{"formula": "BaNiF4", "sg": "Cmc21", "case": "+1.5% uniaxial strain along [100], other dimensions held", "xc": "PBEsol", "remark": "doubtful", "mean electron mass [electron masses]": 1.67}
{"formula": "ordered AlP0.5As0.5", "sg": "Pm, No. 6", "xc": "GFN1-xTB (tight binding)", "elastic Debye temperature [K]": 391.9}
{"formula": "ordered Ge0.625Si0.375", "sg": "R3m, No. 160", "case": "ε_biax = -1.5% in the (0001) plane", "xc": "GFN1-xTB (tight binding)", "remark": "doubtful: the gap is so narrow that the bands may be crossed or inverted", "computed band gap [eV]": 0.1}
{"formula": "AuAlTi2O6 (gold aluminum titanium oxide)", "sg": "Pmm2, No. 25", "case": "under an applied pressure of 5 GPa", "xc": "PBEsol", "remark": "doubtful", "mean electron mass [electron masses]": 1.40}
{"formula": "MnSe (manganese selenide)", "sg": "R-3m, No. 166", "case": "ε_biax = +1.5% in the (0001) plane", "xc": "PET-OMat-S (machine-learned potential)", "volume [Å³ per atom]": 20, "lab value": "unstrained MnSe (P63mc): volume 24.70 Å³/atom (diffraction)"}
{"formula": "HfTi2GeO8", "sg": "Pmm2, No. 25", "xc": "GW (G₀W₀@PBE)", "computed band gap [eV]": 3.9}
{"formula": "Ag2NiSn intermetallic", "sg": "Pm, No. 6", "case": "ε_biax = +2.25% in the (001) plane", "xc": "r²SCAN", "volume [Å³ per atom]": 17}
{"formula": "Li2TeO3", "sg": "Cmm2, No. 35", "xc": "HSE06@PBE", "computed band gap [eV]": 3.7}
{"formula": "MoVTe4 (molybdenum vanadium telluride)", "sg": "P-6m2, No. 187", "case": "ε_biax = +0.75% in the (0001) plane", "xc": "PBEsol", "density of states within about 0.2 eV of the Fermi level [states/eV per atom]": 0.254, "spin polarisation near the Fermi level [%]": -36.44, "largest spin moment on one atom [μB]": 1.011}
{"formula": "HfS3 (hafnium sulfide)", "sg": "P2_1/m, No. 11", "case": "ε_biax = +4.5% in the (001) plane", "xc": "r2SCAN+rVV10", "mean electron mass [electron masses]": 0.64}
{"formula": "YGa2AlN4 (yttrium gallium aluminum nitride)", "sg": "Pm, No. 6", "xc": "PBE", "lowest optical phonon at the zone centre (negative if imaginary) [cm⁻¹]": 112.5}
{"formula": "Ca2VGeO6", "sg": "P4/mmm, No. 123", "xc": "PBEsol", "density [g/cm³]": 4.695, "mean distance to the nearest neighbour [Å]": 2.021, "lattice constant a [Å]": 3.745, "lattice constant c [Å]": 7.558, "mean distance from the V site to its 6 nearest neighbours [Å]": 1.890}